First-principles data

Compound  Symmetry  System  experiment  Theory  Remark  Result
CsPoF5  P4mm  window: 120 400  -  DFT-PBEsol  -  phonon frequency ω of the strongest Raman-active mode with 120 < ω < 400 cm⁻¹ 335 cm⁻¹; absolute Raman efficiency of the dominant line in the 120–400 cm⁻¹ window 403.0 10⁻⁹ per cm and steradian; differential Raman cross-section per unit volume summed over all non-LO lines between 120 and 400 cm⁻¹ 525.8 10⁻⁹ per cm and steradian; integrated intensity of the dominant Raman line in the 120 to 400 cm⁻¹ window normalised to the sum over all lines above 50 cm⁻¹ (LO lines excluded) 55 %; highest Γ-point phonon frequency without LO–TO splitting 516 cm⁻¹
Li5Ge2  R-3m  -  -  DFT-r2SCAN  -  volume 14.8 Å³/atom
Cu2ZnGa  Pmmn  -  -  DFT-r2SCAN  -  mass per unit volume 8.52 g cm⁻³; decomposition energy ΔEd (compound minus competing phases) 19 meV per atom; cohesive energy Ec 3.12 eV per atom; density of states at the Fermi level 0.22 per eV per atom
TlBa2NbO6  Fm-3m  carriers: electrons  -  a calculation of masses (PBEsol's bands fitted to HSE06's, without spin-orbit coupling)  -  effective mass m* of electrons along the axis of smallest mass from the HSE06 hybrid functional 0.34 m₀; maximum eigenvalue of the electron effective mass tensor at the HSE06 level 0.34 m₀; m*_DOS,e (HSE06) 0.70 m₀; assured conduction-band density of states effective mass at the HSE06 level 0.70 m₀; n-type Fermi surface complexity factor Nv*K* from HSE06 2.9; assured Nv*K* for electrons (HSE06) 2.9
tetragonal SrPdN  P42/mmc, no. 131  -  -  DFT-r2SCAN  -  width of the hyperbolic energy window 0.96 eV; chroma √(a*² + b*²) 12; L* colour parameter 56; a* (CIE 1976 L*a*b*) 12; b* 2; lowest plasma energy Ep over electric-field directions 0.56 eV
tetragonal SrAg2Bi2  P4/nmm, no. 129  -  -  DFT-r2SCAN  -  magnetization M 0.00 Bohr magnetons per atom
orthorhombic boron monosulfide (BS)  Pnnm, no. 58  -  BS (R-3m): hole mass 0.93 m_e (in the basal plane, 295 K, micro-ARPES)  r²SCAN+rVV10  -  DOS effective mass of electrons mde 2.25 m₀; effective electron mass mn* in the direction of lowest mass 0.46 m₀; electron effective mass in the heaviest direction 2.02 m₀; splitting between the lowest and next conduction bands at the conduction band minimum 0.01 eV; hole density-of-states effective mass 1.03 m₀; minimum eigenvalue of the hole effective-mass tensor 0.39 m₀
LaFe4P12  Im-3  -  -  PBEsol, quasi-harmonic to first order  -  direction-averaged linear CTE at 300 K from PBEsol 7.0 ppm/K; mean linear CTE (300–1000 K, PBEsol) 8.2 ppm/K; thermodynamic Gruneisen parameter γth from PBEsol at T = 300 K 1.39; PBEsol thermal pressure coefficient at 300 K 3.54 MPa/K
monoclinic CrSiP  C2/m, no. 12  -  -  DFT-r2SCAN  the magnetic order is undecided  maximum local magnetic moment 0.55 μ_B; magnetization 0.14 T; unsigned degree of spin polarisation at EF 26 %; energetic preference for ferromagnetism over the lowest-lying alternative ordering 1 meV per magnetic atom
CaC2  Immm  -  -  PBE, from the Fermi surface  -  average Drude plasma frequency 3.84 eV
Sc2Cd6SnC  R-3m  wavelength: 600, thickness: 10  -  PBEsol, for the best-conducting or the mean polarisation  -  lowest plasmon energy (best-conducting or mean polarization) 8.80 eV
orthorhombic NaMnSb  Cmcm, no. 63  -  -  r²SCAN+rVV10, averaged at 300 K  -  average hole effective mass 0.53 m₀